- V4Fe4Ir5 (I4/m): PBEsol (remark: without LO-TO splitting) highest zone-center phonon 320 cm⁻¹
- BaCaCdPAs (Cmc21), (100) surface, 8.7 Å film: r2SCAN surface energy 0.9 J/m²
- Sc3NiZn2 (P4/mmm), (110) surface, 9.1 Å film: LDA density of states within about 0.2 eV of the Fermi level 0.914 states/eV per atom
- Mn3Sn (Fm-3m): PET-OMat-S (machine-learned potential) (remark: not the ground state) volume 14 Å³ per atom; vs observed: Mn3Sn (P63/mmc): volume 15.77 Å³/atom (diffraction)